Simulation summary

kyawthuite (BiSbO4) (space group C2/c)
functional: HSE06
enthalpy of formation: -1.3 eV/atom

LiLuF4 (space group I41/a)
functional: r²SCAN0
V/N: 11 Å^3/atom

LaGaSe2 (space group Pm)
functional: G0W0 from r²SCAN (with r²SCAN's spin-orbit coupling added)
calculated E$_{g}$^dir (G0W0+SOC): 1.83 eV
calculated E$_{g}$,dir − E$_{g}$ (G0W0+SOC): 0.76 eV

ordered AgGaTe$_{0.5}$S$_{1.5}$ (space group C2, #5)
functional: AMSET (on HSE06's bands)
μ$_{e}$ in the photodiode: 300.9 cm2/V·s
hole drift mobility in the photodiode: 36.9 cm2/V·s

cation-ordered wurtzite Zn$_{3}$WN$_{4}$
functional: HSE06
calculated VBM–CBM gap: 3.9 eV
measured: band gap = 4.0 eV (powder, diffuse reflectance)

CuCdAlTe$_{3}$ (space group Cm, #8)
functional: a fit to the RPA's screening (on r²SCAN's bands)
inverse screening length μ: 1.15 Å⁻¹

TiRu$_{3}$O$_{8}$ (space group Immm, #71)
functional: r²SCAN, from the optical spectrum
intraband plasma frequency: 1.99 eV

BaCu (space group P63/mmc)
functional: rev-vdW-DF2
V/N: 35 Å^3/atom

B2 MnZn (space group Pm-3m), double counting: following, bands: r2scan, kelvin: 600
functional: r²SCAN+DMFT at 600 K, paramagnetic, with an assumed rate for phonons
ρ (paramagnetic, DMFT, T = 600 K): 236 micro-ohm cm
paramagnetic DMFT Seebeck coefficient at 600 K: 9 uV/K

Ga$_{2}$GeTe (space group I-42d, #122), temperature: 600, bands: hse06, carriers: electrons, doping: 19
functional: strained cells' levels (r²SCAN, without spin-orbit coupling)
deformation potential constant E$_{1}$ for electrons: 7.8 eV

ordered ScHf$_{0.5}$Ti$_{0.5}$Sn (space group P-4m2, #115)
functional: r²SCAN
net magnetic moment μ: 0.0 μB per atom

CuGa$_{2}$AsSe$_{2}$ (space group I-4m2, #119)
functional: r²SCAN+rVV10
V/N: 22 Å^3/atom